## V₇Ni₆ in R3̄m, no. 166
HSE12s results
mean density of states in a window of roughly ±0.4 eV centred on EF: 0.803 states/eV per atom

## (100) Ga₂STe₂ surface in Imm2, no. 44, 10.3-Å-thick slab
HSE results
specific surface energy: 0.31 J/m2

## SC16 gallium arsenide in Pa3̄, no. 205, lithium at the gallium position, 1/32 substitution
PET-OMAD-S (machine-learned potential) results
substitution energy E_sub: 0.11 eV

## Ta₂Nb₂CN₃ in P3̄m1, no. 164
HSE results
mean density of states in a window of roughly ±0.2 eV centred on EF: 0.302 states/eV per atom

## (100) La₄Ag₃Sn surface in I4/mmm, no. 139, 10.8-Å-thick slab
LDA results
workfunction: 3.26 eV

## Sr₆PtBi₂ in P6̄2m, no. 189, hafnium at the strontium position (11-fold site), 1/18 substitution
r²SCAN+D3(BJ)-ATM results
substitution energy E_sub: 2.62 eV

## Hf₃Zr₉O₄ in R32, no. 155, sulfur at the oxygen position (next to 3 Hf and 3 Zr), 1/8 substitution
r²SCAN+D3(BJ) results
mean density of states in a window of roughly ±0.4 eV centred on EF: 0.541 states/eV per atom

## AgSbGa₂S₅ in P3m1, no. 156
PET-OMat-S+D3(BJ) (machine-learned potential) results
C11: 60.01 GPa
C12: 27.94 GPa
C13: 18.74 GPa
C33: 57.75 GPa
C44: -4.76 GPa

## La₂Zn₄GaAl₃ in P4̄m2, no. 115, neutral antisite gallium on the zinc sublattice (site 3 of 3), 30-atom supercell, elemental reference states
HSE results
remark: doubtful: it includes the strain energy of another functional's geometry
defect formation enthalpy ΔHf: -0.25 eV

## Sc₂Pd₁₂BiSb in I4/mmm, no. 139
MACE-MPA-0 (machine-learned potential) results
bulk elastic modulus: 143 GPa

## LiLa₂AuO₂Se₂ in P4̄m2, no. 115, cadmium at the lithium position, 1/4 substitution
GGA-PBEsol results
cell parameter a: 4.095 Å
lattice parameter c: 9.078 Å
average distance from the dopant site to its 8 nearest neighbors: 2.863 Å
relative change in volume per atom: 2.274 %

## barium tellurate in P2₁/c, no. 14
HSE results
cell parameter a: 5.965 Å
unit-cell edge length b: 5.058 Å
lattice parameter c: 14.72 Å
experiment: a = 5.908, b = 5.019 Å (single crystal, 295 K, single-crystal X-ray diffraction, on the paper's own axes)